Computed values

GGA-PBEsol predicts that PbFe2BaO6 in P4/mmm has an a-axis length of 3.866 Å, a length of lattice vector c of 7.701 Å, a density of 7.968 g/cm^3, an average nearest-neighbor distance of 2.082 Å, a shortest Ba–neighbor distance in the first coordination shell of 2.733 Å and a maximum first-shell bond length around barium of 2.759 Å.
r²SCAN predicts that HgCdSSe in Pmm2 (under biaxial strain of +2.4% in the (001) plane) has a maximum first-shell bond length around sulfur of 2.599 Å and an ε_⊥ (normal to the (001) plane) of -3.749 %.
GGA-PBE predicts that Ge3Si3N8 in Pm (-0.5% [100] uniaxial strain) has a calculated direct gap E_g,dir of 3.189 eV.
DFT-LDA predicts that Zn2SSe in P-4m2 (remark: without LO-TO splitting) has a highest optical phonon frequency at Γ of 298 1/cm.
GGA-PBEsol gives SnPbSeTe in R3m (-3.6% (0001) biaxial strain, out-of-plane dimension fixed) a wavenumber of the lowest-lying optical phonon at the Brillouin zone centre (negative if imaginary) of 68.17 1/cm.
r²SCAN predicts that CoTiSi in P-62m (+1% (0001) biaxial strain, out-of-plane dimension fixed) has a density of states within about 0.2 eV of the Fermi energy of 0.683 states/eV per atom, an energy difference ΔE with respect to the unstrained lattice of 3.586 meV per atom and an average in-plane stress (σ_xx + σ_yy)/2 (tensile > 0) of 4.373 GPa.
PET-OMAD-S+D3(BJ) (machine-learned potential) predicts that ZnSiN2 in R3m has a wavenumber of the lowest-lying optical phonon at the Brillouin zone centre (negative if imaginary) of 178.7 1/cm.
GGA-PBEsol gives PtNiGeSi in P21 (+3% biaxial strain in the (100) plane, other dimensions held) an average nearest-neighbor distance of 2.435 Å, a shortest Ge–neighbor distance in the first coordination shell of 2.475 Å and a maximum first-shell bond length around germanium of 2.993 Å.
r²SCAN gives AlInYN3 in P3m1 an elastic constant C13 of 95.11 GPa, an elastic constant C33 of 406.2 GPa and an elastic constant C44 of 95.99 GPa.
GGA-PBEsol gives SnCuAuIn in P3m1 a mean atomic volume of 20.0 Å^3/atom.
PBE+U gives CoCdO2 in Pmc21 ((100)-layered antiferromagnetic order) (remark: doubtful: it includes the strain energy of another functional's geometry) an energy relative to the ferromagnetically initialized state of -23.02 meV per Co atom.
GW (G₀W₀@PBE) gives ZrHf3O8 in P2/m a calculated direct gap E_g,dir of 5.528 eV.
GGA-PBE predicts that Sn3Ge2Si in P3m1 has a mean atomic volume of 29.3 Å^3/atom.
GGA-PBEsol predicts that AlGaAs2 in P2/m has a mean distance d_avg of the 4 nearest atoms from the As site of 2.470 Å.
GGA-PBEsol gives MnSe (manganese(II) selenide) in R-3m (under biaxial strain of -1.5% in the (0001) plane) a total magnetic moment per atom of 0.00 μB per atom.
DFT-LDA gives B2 AlIr a mean atomic volume of 13.2 Å^3/atom.
MACE-MPA-0 (machine-learned potential) predicts that Sn2Cr in P6422 (remark: not the ground state) has an elastic constant C44 of 9.70 GPa.
GGA-PBE gives VTaO5 in I4mm (keeping the TaNbO5 lattice) (remark: doubtful: the gap is so narrow that the bands may be crossed or inverted) a calculated VBM–CBM gap of 0.02 eV.
PET-OMAD-S+D3(BJ) (machine-learned potential) gives demicheleite-(I) (BiSI) in Pnma (-1.5% uniaxial strain along [100]) an energy difference ΔE with respect to the unstrained lattice of 0.852 meV per atom and a uniaxial stress (+ tensile, − compressive) of -0.687 GPa.
MACE-MPA-0 (machine-learned potential) predicts that AlGa2ScSe6 in R3 has a wavenumber of the lowest-lying optical phonon at the Brillouin zone centre (negative if imaginary) of 24.12 1/cm.
GGA-PBEsol predicts that monoclinic Cr3Se4 in C2/m has a total magnetic moment per atom of 1.42 μB per atom.
SevenNet-0 (machine-learned potential) predicts that Ge6SiC5 in Cm (remark: doubtful: it relaxed to a cell whose proportions differ from the given one's by over 8%) has a heat of formation of 0.62 eV/atom.
PBE+D3(BJ) gives PtSnS4 in C2/m (under biaxial strain of +1% in the (100) plane) a mean atomic volume of 20.6 Å^3/atom.
GGA-PBE gives NaNbSe3 in R3c a mean atomic volume of 25.4 Å^3/atom.
GGA-PBE gives GeSiO4 in P21/c a hole effective mass m_h* harmonically averaged over directions of 1.341 m_0.
PW91 gives β-germanium(IV) nitride in P63/m (+3% (0001) biaxial strain, out-of-plane dimension fixed) (remark: doubtful) a hole effective mass m_h* harmonically averaged over directions of 3.219 m_0.
GGA-PBEsol predicts that TaTe4 in P4/mcc (remark: without LO-TO splitting) has a highest optical phonon frequency at Γ of 181 1/cm.
GGA-PBEsol gives Bi2MnCa in I-4m2 (+4.5% [100] uniaxial strain) (remark: doubtful) a density of states within about 0.2 eV of the Fermi energy of 0.287 states/eV per atom.
PBE0@PBE predicts that ZrS2 (zirconium(IV) sulfide) in P21/c (under biaxial strain of +0.8% in the (010) plane) has a calculated direct gap E_g,dir of 2.634 eV.
Experimentally, Zn0.75Mg0.25S (alloy, P63mc) has a band gap of 3.95 eV (film, 300 K, optical transmission). AM05 predicts that Zn3MgS4 in P3m1 has a calculated VBM–CBM gap of 2.28 eV.
r²SCAN predicts that Ni3Co2Si10 in Immm (ε = +3% along [100], all other strain components zero) has an average nearest-neighbor distance of 2.311 Å, a shortest Co–neighbor distance in the first coordination shell of 2.292 Å and a maximum first-shell bond length around cobalt of 2.336 Å.
GGA-PBE predicts that SnSi3C2Ge2 in Cm has an a-axis length of 16.27 Å, a b-axis length of 3.067 Å, a length of lattice vector c of 5.295 Å, a density of 4.710 g/cm^3, an average nearest-neighbor distance of 2.089 Å and an angle β between the conventional lattice vectors a and c of 96.57 degrees.